DFT results

At the DFT-HSE06 level, InGaCdO4 (R3m) shows a calculated band gap of 2.2 eV.
According to LAK, L12 Pt3Ag (Pm-3m) (+1% uniaxial strain along [110]) has a volume of 17 Å³ per atom. In experiments on unstrained Pt3Ag (Pm-3m), the volume is 14.83 Å³/atom (diffraction).
At the MS0 level, Sr2SSe (R-3m) shows a volume of 30 Å³ per atom.
According to DFT-r2SCAN, AuTi2As3 (P-4m2) has an energy of formation of -0.6 eV per atom.
At the AM05+U level, HfPbSc<sub>2</sub>O<sub>6</sub> (R3) shows a mean electronic relative permittivity of 5.395, a long-wavelength refractive index (mean over directions) of 2.323 and a birefringence (extraordinary less ordinary index) of -0.067.
According to DFT-PBEsol, ZrTaB<sub>4</sub> (P6/mmm) has an energy of formation of -0.9 eV per atom.
According to GFN1-xTB (tight binding), SiC (Imm2) (under 10 GPa pressure) has a volume of 11 Å³ per atom. In experiments on SiC (R3m) at ambient pressure, the volume is 10.33 Å³/atom (diffraction).
According to DFT (LDA), Al<sub>3</sub>GaSb<sub>4</sub> (I-42m) has a volume of 28 Å³ per atom.
According to DFT-r2SCAN, PbSnGe<sub>3</sub>Si<sub>3</sub> (Pm) ((001) in-plane biaxial strain of +1%) has a lowest optical phonon at the zone centre (negative if imaginary) of 44.71 cm⁻¹.
At the DFT-PBEsol level, InKSi (P-6m2) shows a volume of 31 Å³ per atom.
According to OFR2, Zn<sub>3</sub>AuPt<sub>2</sub> (P4/mmm) (under 3 GPa pressure) has a density of states within about 0.2 eV of the Fermi level of 0.258 states/eV per atom.
At the HSEsol level, Lu<sub>2</sub>MgN (P6<sub>3</sub>/mmc) (remark: doubtful: the k-mesh, or the interpolation on it, may be too coarse) shows a density of states within about 0.2 eV of the Fermi level of 0.714 states/eV per atom.